Calculations on Mg2CoRuP2 in Ibam with DFT-HSE06 yield a calculated band gap of 0.00 eV.

With DFT-HSE06, we obtain for KNaMoS<sub>4</sub> in P2<sub>1</sub>/m a calculated band gap of 2.08 eV.

Calculations on Ca2CuO2Cl2 in I4/mmm with r2SCAN+U yield a calculated band gap of 1.47 eV. Experiment gives it an optical gap of 2.04 eV (charge-transfer peak in steady-state reflectivity at room temperature).

Calculations on Fe<sub>4</sub>Rh<sub>2</sub>Pd<sub>5</sub> in C2/m with DFT-r2SCAN yield a calculated band gap of 0.00 eV.

With DFT-HSE06, we obtain for Li<sub>4</sub>ZrRuO<sub>6</sub> in C2 a calculated band gap of 1.78 eV.

Calculations on Tl<sub>2</sub>MnF<sub>8</sub> in P-1 with DFT-HSE06 yield a calculated band gap of 0.47 eV.

Calculations on CaGeSe<sub>2</sub> in Pm with DFT-HSE06 yield a calculated band gap of 1.14 eV.

Calculations on CaPt3Si in I4mm with DFT-r2SCAN yield a calculated band gap of 0.00 eV.

Calculations on Cs3La3PuO8 in R-3m with DFT-HSE06 yield a calculated band gap of 3.08 eV.

Calculations on Ga<sub>4</sub>SnTe<sub>7</sub> in Pmn2<sub>1</sub> with r2SCAN+rVV10 yield a calculated band gap of 1.14 eV.

Calculations on SrCr3Ti4O12 in Im-3 with DFT-HSE06 yield a calculated band gap of 1.66 eV.

With DFT-HSE06, we obtain for stannite Cu<sub>2</sub>HgSiTe<sub>4</sub> a calculated band gap of 0.85 eV.

With DFT-HSE06, we obtain for C<sub>8</sub>H<sub>11</sub>NO<sub>7</sub> in P-1 a calculated band gap of 2.70 eV.

Calculations on BaCeS<sub>3</sub> in Pnma with DFT-HSE06 yield a calculated band gap of 2.16 eV.

With DFT-r2SCAN, we obtain for Hf<sub>2</sub>Rh<sub>2</sub>Sn in P4/mbm a calculated band gap of 0.00 eV.

With DFT-HSE06, we obtain for KBeAmF<sub>6</sub> in P2<sub>1</sub>/m a calculated band gap of 3.83 eV.

With DFT-HSE06, we obtain for TlPbVCl<sub>6</sub> in P312 a calculated band gap of 2.44 eV.

Calculations on C<sub>24</sub>H<sub>35</sub>I<sub>2</sub>NO<sub>5</sub> in P1 with r2SCAN+rVV10 yield a calculated band gap of 3.70 eV.

Calculations on half-Heusler YPdSb with DFT-HSE06 yield a calculated band gap of 0.44 eV.

Calculations on Cu<sub>2</sub>HgSiSe<sub>2</sub>S<sub>2</sub> in C2 with DFT-HSE06 yield a calculated band gap of 1.20 eV.

With DFT-HSE06, we obtain for C<sub>12</sub>H<sub>23</sub>PSe in P-1 a calculated band gap of 5.08 eV.

With DFT-r2SCAN, we obtain for Sc<sub>6</sub>Sb<sub>3</sub>As<sub>2</sub>Se in C2/m a calculated band gap of 0.00 eV.

Calculations on La<sub>2</sub>AmO<sub>5</sub> in C2/c with DFT-r2SCAN yield a calculated band gap of 0.79 eV.

Calculations on NaBaYCl<sub>6</sub> in P-31c with DFT-HSE06 yield a calculated band gap of 6.69 eV.

With DFT-HSE06, we obtain for koechlinite (Bi<sub>2</sub>MoO<sub>6</sub>) a calculated band gap of 3.21 eV. In experiments on Bi2MoO6 (Pca21), the band gap is 2.74 eV (orthorhombic, powder, UV-vis diffuse reflectance).

With DFT-HSE06, we obtain for BaInF5 in C2/c a calculated band gap of 7.26 eV.

With DFT-r2SCAN, we obtain for MgZnPbAs<sub>2</sub> in P3m1 a calculated band gap of 0.20 eV.

With DFT-HSE06, we obtain for TlYSeS in P-6m2 a calculated band gap of 1.84 eV.

With DFT-HSE06, we obtain for CsRb<sub>2</sub>BP<sub>2</sub> in C2/c a calculated band gap of 2.41 eV.

Calculations on FrMgInF<sub>6</sub> in Imma with DFT-HSE06 yield a calculated band gap of 6.81 eV.

With DFT-HSE06, we obtain for NaGdCr<sub>2</sub>O<sub>8</sub> in I-4m2 a calculated band gap of 3.51 eV.

With DFT-r2SCAN, we obtain for La<sub>5</sub>GdN<sub>6</sub> in P1 a calculated band gap of 0.97 eV.